Simulation summary

rhombohedral AgCo7O8 [R-3m], +3% uniaxial strain along [0001], other dimensions held by PBE => net moment 0.03 μB/atom
monoclinic EuGa2S2Se2 [Pm], -1.5% biaxial strain in the (001) plane by PBE => lattice constant a 6.026 Å, lattice constant b 10.54 Å, lattice constant c 6.217 Å, density 4.928 g/cm³, mean distance to the nearest neighbour 2.460 Å, shortest distance from Se to its first shell of neighbours 2.402 Å
tetragonal AlCo2Ta [P4/mmm] by SevenNet-l3i5 (machine-learned potential) (remark: doubtful: it relaxed to a cell whose proportions differ from the given one's by over 8%) => energy of formation -0.41 eV/atom
monoclinic Hf4O10Zr [C2/m], at 10 GPa by HSE06@PBE => theoretical band gap 5.71 eV
orthorhombic InN3Sc2 [Immm], -3.6% uniaxial strain along [100] by SevenNet-l3i5 (machine-learned potential) => volume 11.9 Å³/atom
monoclinic Cr3N8Nb2Zr3 [Pm], on the lattice of Ti3Nb2Cr3N8 by PBEsol => density of states within about 0.4 eV of the Fermi level 0.386 states/eV per atom, spin polarisation near the Fermi level 3.07 %, largest spin moment on one atom 1.633 μB
monoclinic Nb2O5 [P21/m], +1.2% uniaxial strain along [100] by PBE+D3(BJ) (remark: doubtful) => hole mass (harmonic mean over directions) 2.811 m_e
orthorhombic CdMg2 [Cmcm] by LDA => volume 20.0 Å³/atom
trigonal Al2Ga [P-3m1], +1.2% biaxial strain in the (0001) plane by LDA (remark: without LO-TO splitting) => top optical phonon 279 cm-1
trigonal AlAs3GaIn [P3m1] by HSE06 => theoretical smallest direct gap 1.039 eV
orthorhombic N2OTi2 [Cmc21], +2% uniaxial strain along [100], other dimensions held by PBEsol => mean distance to the nearest neighbour 1.856 Å, shortest distance from Ti to its first shell of neighbours 1.826 Å, longest distance from Ti to its first shell of neighbours 1.928 Å
face-centered cubic Au by PBEsol => volume 17.0 Å³/atom; vs expt.: volume = 16.88 Å³/atom (293 K, diffraction)
zinc-blende GaP [F-43m] by LDA => shear modulus (Hill average) 56.39 GPa, Young's modulus (Hill average) 139.9 GPa, elastic constant C11 142.8 GPa, elastic constant C12 63.49 GPa, elastic constant C44 71.38 GPa; vs expt.: shear modulus = 55.3 GPa (isotropic average of measured elastic constants), Young's modulus = 142.9 GPa (zincblende, isotropic polycrystal average), C11 = 141 GPa, C12 = 62.53 GPa (single crystal, 300 K), C44 = 70.28 GPa (single crystal, 300 K)
SSeSn, two-dimensional structure by PBEsol (remark: doubtful: it includes the strain energy of another functional's geometry) => energy of formation -0.38 eV/atom
orthorhombic Mg6SSeTe4 [C222] by PBE => mean electron mass 0.20 m_e
trigonal CdMgO3Zn [P3m1], +2% biaxial strain in the (11-20) plane, other dimensions held by r2SCAN => hole mass (harmonic mean over directions) 1.127 m_e, energy relative to the unstrained cell 9.677 meV/atom, mean in-plane stress, positive in tension 7.100 GPa
wurtzite AlN [P63mc], on the lattice of GaN by PBE => mean distance to the nearest neighbour 1.963 Å, mean distance from the Al site to its 4 nearest neighbours 1.969 Å
trigonal CGe6Sn [P3m1], +3% uniaxial strain along [0001], other dimensions held by LDA => density of states within about 0.2 eV of the Fermi level 0.057 states/eV per atom, energy relative to the unstrained cell 10.44 meV/atom, uniaxial stress, positive in tension 5.302 GPa
cubic AsGePt [F-43m] by LDA (remark: without LO-TO splitting) => top optical phonon 167 cm-1
monoclinic C8HfSi7 [Pm] by PBE => hole mass (harmonic mean over directions) 1.450 m_e
tetragonal N2PbTi [P4/nmm] by CHGNet 0.3.0 (machine-learned potential) => volume 14.8 Å³/atom
hexagonal-diamond Ge [P63/mmc], +3.6% biaxial strain in the (10-10) plane by GFN1-xTB (tight binding) => volume 25.5 Å³/atom; vs expt.: unstrained Ge (Fd-3m): volume = 22.63 Å³/atom (diffraction)
hexagonal Fe7Ru [P-6m2], at 16 GPa by r2SCAN => change in volume -4.397 %
Cl2Ni, two-dimensional structure by PW91+U => ionization energy 7.75 eV